Calculated properties

With HSE03, we obtain for Hf2ZrTiO8 in C222 a computed smallest direct gap of 4.286 eV.
With HSE06, we obtain for Pb$_2$SSe in R$\bar{3}$m ((0001) plane strained biaxially by +1.5%) a computed smallest direct gap of 0.740 eV. In experiments on unstrained PbS0.5Se0.5 (alloy, Fm-3m), the band gap is 0.33 eV (300 K).
With r2SCAN0, we obtain for TiSnPb$_2$O$_6$ in R3m a computed smallest direct gap of 5.167 eV.
Calculations on Sn$_2$ZnMgO$_6$ in R3 with HSE06@PBE yield a computed smallest direct gap of 3.880 eV.
Calculations on GeSnO3 in Amm2 (at 2.5 GPa) with HSEsol yield a computed smallest direct gap of 3.974 eV.
Calculations on cubic perovskite TiBaO$_3$ (-1% uniaxial deformation along [001]) with GW (G₀W₀@PBE) yield a computed smallest direct gap of 3.188 eV. In experiments on unstrained TiBaO3 (Pm-3m), the band gap is 3.41 eV (thermal gap from high-temperature equilibrium conductivity (above 600 C), conductivity minimum vs PO2).
With PBE, we obtain for rutile-type CaBr2 in P42/mnm a computed smallest direct gap of 4.438 eV.
With r2SCAN, we obtain for AlSb (-1% uniaxial deformation along [111]) a computed smallest direct gap of 2.050 eV. In experiments on unstrained AlSb (F-43m), the smallest direct gap is 2.3 eV (300 K).